Calculated properties

compound, space group, system, method, remark, result, measured
PtTe5, "P2/m, monoclinic", -, HSE06, -, lowest optical phonon frequency at Γ (imaginary shown as negative) 23.67 cm⁻¹, -
K2AgSb, Cmcm, -1.5% uniaxial strain along [100], r2SCAN, -, E(ε) − E(0) 0.930 meV atom⁻¹; σ_uniaxial (tensile > 0) -0.589 GPa, -
ScAlN2, "C2/m, monoclinic", "ε_[100] = -1%, uniaxial", r2SCAN, -, computed min. direct gap 2.186 eV, -
titanium diselenide (TiSe2), "P6_3mc, hexagonal", (0001)-plane biaxial strain: +1.6%, HSE06+D3(BJ), -, average DOS within approximately ±0.2 eV of the Fermi level 0.149 states/eV per atom; E(ε) − E(0) 3.912 meV atom⁻¹; half-trace of the in-plane stress tensor (compression negative) 1.993 GPa, -
MgCd2S3, "P-3m1, trigonal", "(0001) biaxial strain, ε∥ = +4.5%, ε⊥ = 0", r2SCAN, -, avg. NN distance rNN 2.756 Å; shortest Mg–neighbor distance in the first coordination shell 2.725 Å; longest center-to-vertex distance in the Mg coordination polyhedron 2.725 Å, -
NbMo7, "Im-3m, cubic", -, MACE-MPA-0 (machine-learned potential), -, bulk modulus B0 297 GPa, -
SiSn, P3m1, +1.2% biaxial strain in the (10-10) plane, vdW-DF-cx, -, average DOS within approximately ±0.2 eV of the Fermi level 0.193 states/eV per atom, -
Pt3Cu, "P4/mmm, tetragonal", -, r2SCAN, -, mass per unit volume 18.73 g cm⁻³; avg. NN distance rNN 2.668 Å; cell length a 2.747 Å; c 7.622 Å; avg. NN distance at the Pt site (12 neighbors) 2.748 Å, -
PbCl4, I-42m, at 1.5 GPa, HSE06+D3, -, lowest optical phonon frequency at Γ (imaginary shown as negative) 69.94 cm⁻¹, -
palmierite-type barium orthovanadate, -, (0001)-plane biaxial strain: -0.5%, DD-r2SCANH, -, computed Eg 6.67 eV, "unstrained Ba3V2O8 (R-3m): optical gap 3.57 eV (powder, diffuse reflectance edge)"
PbSnSSe, "R3m, rhombohedral", -, r2SCAN, -, cell length a 4.241 Å; c 20.78 Å; mass per unit volume 6.724 g cm⁻³; avg. NN distance rNN 2.964 Å; shortest Pb–neighbor distance in the first coordination shell 2.995 Å; longest center-to-vertex distance in the Pb coordination polyhedron 3.071 Å, -
Hg5SSe4, I4/mmm, -, PBEsol, -, volume per atom 22.3 Å³/atom, -
MgZnPoTe, "Cc, monoclinic", -, r2SCAN, -, volume per atom 32.6 Å³/atom, -
CaMgS2, "P4/mmm, tetragonal", "(001) biaxial strain, ε∥ = +3.6%, ε⊥ = 0", LDA, -, E(ε) − E(0) 25.20 meV atom⁻¹; half-trace of the in-plane stress tensor (compression negative) 5.417 GPa, -
Zr4AlN3, "Pm-3m, cubic", -, LDA, -, average DOS within approximately ±0.2 eV of the Fermi level 0.341 states/eV per atom, -
TaNi2Si2, "I4/mmm, tetragonal", -, OFR2, -, average DOS within approximately ±0.2 eV of the Fermi level 0.494 states/eV per atom, -
SnGeAs2Se2, "Pnna, orthorhombic", -, r2SCAN+D3(BJ), -, formation enthalpy -0.22 eV atom⁻¹, -
Ti3InN, "Pm-3m, cubic", -, PBEsol, -, volume per atom 14.3 Å³/atom, -
Ag5Sn, R32, -, r2SCAN, -, volume per atom 18.2 Å³/atom, -
Ga5PAs3Sb, "Imm2, orthorhombic", in the Al5PAs3Sb lattice, HSE06, -, computed min. direct gap 1.105 eV, -
In2Ga3Ge, "Pm, monoclinic", -, PBEsol, -, mass per unit volume 6.904 g cm⁻³; avg. NN distance rNN 2.891 Å; average distance between Ga and its 13 nearest neighbours 3.115 Å; average distance between Ge and its 13 nearest neighbours 3.116 Å, -
HfSn2GeO8, Cmmm, -, r2SCAN, -, hole effective mass (harmonic mean over directions) 1.662 mₑ; Voigt–Reuss–Hill shear modulus 108.3 GPa; Young's modulus (Voigt–Reuss–Hill average) 279.3 GPa; Poisson's ratio νH in the Hill approximation 0.289; longitudinal sound velocity vl (polycrystalline) 7.012 km/s, -
Tl2VF6, "Fm-3m, cubic", "ε_[111] = +0.8%, uniaxial", optB88-vdW, "doubtful: the average over energy may be far from the value at the Fermi level itself, and can even change the other way", average DOS within approximately ±0.2 eV of the Fermi level 0.874 states/eV per atom, -
GeTeI, "P-1, triclinic", -, rVV10, doubtful: it relaxed to a cell whose proportions differ from the given one's by over 8%, volume per atom 37.1 Å³/atom, -